Computed values

At the PBE+D3(BJ) level, a sheet of rhombohedral InGaSeTe (R3m) (4 layers thick) (remark: doubtful: the gap is so narrow that the bands may be crossed or inverted) shows a computed smallest direct gap of 0.083 eV.
According to DFT (LDA), a sheet of monoclinic SnPtS2Se2 (Pm) (2 layers thick) (remark: doubtful) has a mean electron effective mass of 1.48 electron masses.
According to SevenNet-0 (machine-learned potential), a (11-20)-oriented rhombohedral SnGe3 surface (R3m) (hydrogen-terminated film, 4.2 Å thick) has a surface energy relative to the bulk and H2 molecules of 0.099 J/m².
At the DFT (PBE) level, a neutral Bi-on-Ru antisite in BiRuO3 (R3c) (30-atom cell) shows a density of states within about 0.4 eV of the Fermi level of 0.432 states/eV per atom.
At the DFT (PBE) level, a (001) film of CsCl (approximately 11 Å thick) shows a lattice constant a of 4.993 Å, a mean distance to the nearest neighbour of 3.508 Å and a height between the outermost atoms of 7.020 Å.
According to HSE06@PBE, a sheet of hexagonal In2SeS (P63mc) (2 layers thick) has a computed smallest direct gap of 1.914 eV.
At the MACE-MPA-0 (machine-learned potential) level, La4Mn2FeCoSn4 (I-42m) (remark: doubtful: the cell and its end members may not have kept one structure) shows an energy of mixing from La2MnCoSn2 and La2MnFeSn2 in the P-4m2 structure of -5.584 meV/atom.
At the DFT (PBEsol) level, the point defect Cl_{C} (site 1 of 4) in trigonal Ti3Ta2Nb3C4 (P3m1) (x_Cl = 8.33%) shows a lattice constant a of 3.094 Å, a lattice constant c of 19.65 Å, a mean distance from the doped site to its 6 nearest neighbours of 2.330 Å and a change in volume per atom of 1.935 %.
At the PW91 level, the point defect v_{Si}⁰ (next to 2 Mo, 5 Si, 2 V and 1 W) in tetragonal VWMo2Si8 (I-4m2) (24-site supercell, all Δμ = 0 relative to the elemental phases) (remark: doubtful: it includes the strain energy of another functional's geometry) shows a formation energy of 2.68 eV.
According to DFT (PBEsol), a (10-10) film of InN (approximately 12 Å thick) has an ionization potential of 5.20 eV.
According to DFT (r2SCAN), the point defect V_{W}⁰ (site 4 of 4) in orthorhombic W2S3Se (Pmm2) (24-site supercell, all Δμ = 0 relative to the elemental phases) (remark: doubtful: it includes the strain energy of another functional's geometry) has a formation energy of 5.84 eV.
At the DFT (r2SCAN) level, ZnInAlO4 (Imma) shows a lattice constant a of 5.903 Å, a lattice constant b of 6.121 Å and a lattice constant c of 8.571 Å.
At the PBE+D3(BJ) level, a (101)-oriented tetragonal BaCu2As2 surface (I4/mmm) (11.8 Å thin film) shows a work function of 4.38 eV.
At the rev-vdW-DF2 level, the point defect V_{Te}⁰ (next to 3 Sb) in rhombohedral GeSb2Te4 (R3m) (28-site supercell, all Δμ = 0 relative to the elemental phases) shows a formation energy of 1.52 eV.
At the DFT (PBE) level, the point defect V_{Al}⁰ (site 3 of 5) in rhombohedral Al5P4As (R3m) (30-site supercell, all Δμ = 0 relative to the elemental phases) shows a formation energy of 4.80 eV.
At the DFT (r2SCAN) level, a neutral O interstitial in Nb3CP2 (R32) (24-atom cell, from the pure elements) (remark: doubtful: it includes the strain energy of another functional's geometry) shows a formation energy of -2.33 eV.
At the DFT (r2SCAN) level, orthorhombic In2GaAl2Sb5 (Imm2) shows a formation energy of -0.24 eV per atom.
At the DFT (r2SCAN) level, a (100)-oriented orthorhombic HfZrO4 surface (Pmmn) (7.1 Å thin film) shows an ionization potential of 6.09 eV.
According to DFT (LDA), a neutral Ti interstitial in TiSiC2 (R3m) (28-atom cell, from the pure elements) (remark: doubtful: it includes the strain energy of another functional's geometry) has a formation energy of 1.21 eV.
According to DFT (PBEsol), GeSiP2 (Cm) has a formation energy of -0.08 eV per atom.
At the DFT (PBEsol) level, the point defect Hf_{Y} (site 1 of 2) in rhombohedral Y2GaAlO6 (R3) (1/8 substitution) shows a lattice constant a of 5.276 Å, a lattice constant c of 14.12 Å, a mean distance from the doped site to its 6 nearest neighbours of 2.172 Å and a change in volume per atom of -1.193 %.
At the DFT (PBEsol) level, orthorhombic Ti3Sn (Cmcm) shows a lattice constant a of 5.696 Å, a lattice constant b of 10.39 Å, a lattice constant c of 4.693 Å, a density of 6.272 g/cm³, a mean distance to the nearest neighbour of 2.797 Å and a shortest distance between two atoms of 2.746 Å. As measured, Ti3Sn (Cmcm) has a = 5.87, b = 10.37, c = 4.76 Å (93 K, powder X-ray diffraction, on the paper's own axes). As measured, Ti3Sn (P63/mmc) has a density of 6 g/cm³.
According to PW91, the (100) surface of Li3PS4 (I-42m) (13.9 Å film) has an ionization potential of 5.76 eV.
According to DFT (PBEsol), a (110)-oriented zinc blende ZnSe surface (12.0 Å thin film) has a computed band gap of 1.72 eV. In experiments on bulk ZnSe (cubic, F-43m), the band gap is 2.67 eV (300 K).